Calculated properties

CaBeF4 (I41/a, No. 88) | an estimate of Eu²⁺'s light (r2SCAN+U ΔSCF and a learned potential's force constants, scaled to measurement) | Eu²⁺ 5d-4f PL energy (est.) 3.19 eV
RbClO4 (Pnma, No. 62) | r2SCAN | formation energy per atom -0.74 eV atom⁻¹ [measured: formation enthalpy = -437.2 kJ/mol (298.15 K, evaluated thermochemical table)]
FeGaO3 (Cm) | r2SCAN, by a search for non-collinear orders | total magnetization from a noncollinear calculation 0.00 μB per formula unit
RbTlBr3 (C2/m, No. 12) | HSE06 | theoretical bandgap 2.41 eV
Ba5PdPbSi (Fmmm) | r2SCAN | ρ 5.44 g/cc | formation energy ΔEcp relative to the most competing phases 29 meV per atom | cohesive energy (E_coh) 3.29 eV atom⁻¹ | Fermi-level density of states 0.61 per eV per atom
Fe2VSbO6 (P1, No. 1) | r2SCAN+U | formation energy per atom -1.82 eV atom⁻¹
glaserite-type Rb3Lu(PO4)2 | HSE06 | theoretical bandgap 6.44 eV
CsAuC2 (P42/mmc) | HSE06 | volume 30.9 Å^3/atom
CoOs2Be3 (P63/mmc, No. 194) | PBE | net magnetic moment μ 0.00 μB/atom
TlLu2CuS4 (Cmcm, No. 63) | r2SCAN+rVV10 | formation energy per atom -1.64 eV atom⁻¹
GdClF (R3m, No. 160) | r2SCAN+rVV10 | volume 19.9 Å^3/atom
Ca3SnH2 (Cmcm, No. 63) | r2SCAN | theoretical minimum vertical gap between the valence and conduction bands 0.39 eV